GaIn5N6 (P3m1, #156), +2.4% uniaxial strain along [0001]
functional: SevenNet-0 (machine-learned potential)
volume: 15.5 Å³/atom

BaSrTi2O6 (P4mm, #99), +1.5% biaxial strain in the (001) plane
functional: optB88-vdW
remark: doubtful: the cell isn't fully relaxed
volume: 12.9 Å³/atom

Mg2AgLi (Fm-3m), at 8 GPa
functional: LDA
volume: 15.3 Å³/atom

RbBe2BO3F2 (R32, #155)
functional: PET-OMat-S+D3(BJ) (machine-learned potential)
volume: 12.6 Å³/atom
measured: volume 12.53 Å³/atom (293 K, diffraction)

ZrNbCN (P4mm, #99), P4mm order with 33% unlike pairs
functional: GGA-PBE
volume: 11.8 Å³/atom

Zr2MoN3 (I4/mmm)
functional: GGA-PBEsol
volume: 11.2 Å³/atom

NbMoCo6 (P-6m2, #187)
functional: r²SCAN
volume: 11.4 Å³/atom

In3As2Sb (Cm, #8)
functional: SevenNet-0 (machine-learned potential)
volume: 31.8 Å³/atom

La3TaO7 (C2221, #20)
functional: MACE-MPA-0 (machine-learned potential)
volume: 15.5 Å³/atom

SnSi4C2Ge3 (Cm, #8), -2% uniaxial strain along [001]
functional: GGA-PBE
volume: 17.2 Å³/atom

WN (C2/m, #12)
functional: GGA-PBEsol
volume: 10.7 Å³/atom
measured: WN (P-6m2): volume 10.23 Å³/atom (diffraction)

CoNi3Si8 (R-3m, #166)
functional: PET-MAD-S 1.6 (machine-learned potential)
volume: 12.7 Å³/atom